DFT results

With r²SCAN, we obtain for rhombohedral CaBiF₆ (calcium bismuth fluoride) (R3̄) a volume of 18 Å3/atom.
Calculations on orthorhombic Cl₃Cu₃Te₄ (C222₁) with HSE yield a theoretical band gap E_g of 1.6 eV.
With r²SCAN, we obtain for KNb5O8 (P4/m) a volume of 13 Å3/atom.
Experimentally, Cl2NbS2 (C2/m) has a volume of 21.90 Å³/atom (diffraction). Calculations on monoclinic Cl₂NbS₂ (C2/m) with r2SCAN+D4 yield a volume of 22 Å3/atom.
Calculations on tetragonal CaTiFe₃P₃ (calcium titanium iron phosphide) (P4/nmm) with r2SCAN+rVV10 yield a heat of formation of -0.8 eV atom⁻¹.
With HSE, we obtain for antifluorite Rb2Se (Fm-3m) a theoretical minimum direct energy gap of 3.06 eV.
With HSE, we obtain for monoclinic AlCl₃ (aluminum chloride) (C2/m) a theoretical minimum direct energy gap of 6.67 eV.
With GGA-PBE, we obtain for tetragonal Dy-Au-In compound DyAu₈In (P4/m) a volume of 19 Å3/atom.
Calculations on trigonal Cl₂MgO₈ (P3̄) with vdW-DF-cx yield an E_exf of 11.3 meV/Å^2.
Calculations on Tl3BaCl5 (P4/nmm) with r2SCAN+rVV10 yield a magnetic moment per atom of 0.0 μ_B/atom.
With GGA-PBE, we obtain for monoclinic Lu₄Ta₂O₁₁ (lutetium tantalum oxide) (C2) a heat of formation of -3.2 eV atom⁻¹.
With r2SCAN+rVV10, we obtain for rhombohedral FLiMo₂S₄ (R3m) a magnetic moment per atom of 0.0 μ_B/atom.
With r²SCAN, we obtain for monoclinic BaPt₄Se₆ (barium platinum selenide) (C2/m) a volume of 25 Å3/atom.
With r²SCAN, we obtain for monoclinic ClCr₅S₂Se₅ (Cm) a largest atomic magnetic moment of 2.97 μ_B, a μ_0M_s of 0.67 T, a magnitude of the spin polarisation of the Fermi-level density of states of 100 % and a magnetic energy difference ΔE = E_other − E_FM (lowest-energy other order) of 4.1 meV per magnetic atom.
Calculations on OsO2F (P21/c) with r2SCAN+rVV10 yield a heat of formation of -1.4 eV atom⁻¹.
In experiments on SrAgAs (P63/mmc), the volume is 24.55 Å³/atom (diffraction). With r²SCAN, we obtain for hexagonal SrAgAs (strontium silver arsenide) (P6₃/mmc) a volume of 25 Å3/atom.
Calculations on monoclinic Tl₂MgThS₄ (thallium magnesium thorium sulfide) (C2/c) with HSE yield a theoretical band gap E_g of 2.1 eV.
Calculations on tetragonal BF₄Li (I4₁/amd) with PBE0 yield a theoretical band gap E_g of 12.1 eV.
Calculations on rhombohedral Y-Ru-Zn compound Y₂RuZn₃ (R3̄m) (compare: mixture) with PBE against the same mixture yield a formation energy from competing phases (GGA-PBE) of 2 meV per atom.
When HKO (P21/m) is measured, the formation enthalpy is -425.85 kJ/mol (298 K). Calculations on tetragonal HKO (I4/m) with GGA-PBE yield a heat of formation of -1.3 eV atom⁻¹.
Calculations on monoclinic BDyO₃ (C2/c) with r2SCAN+rVV10 yield a shear modulus μ of 107 GPa and an elastic modulus (E) of 270 GPa.
With HSE, we obtain for NaGa4 (I4/mmm) a theoretical band gap E_g of 0.0 eV.
Measurements on ClKO4 (Pnma) find a formation enthalpy of -432.8 kJ/mol (298.15 K, evaluated thermochemical table). With GGA-PBE, we obtain for tetragonal ClKO₄ (I4₁/a) a heat of formation of -0.6 eV atom⁻¹.
With r²SCAN, we obtain for triclinic Co₂VO₅ (cobalt vanadium oxide) (P1̄) a theoretical band gap E_g of 0.5 eV.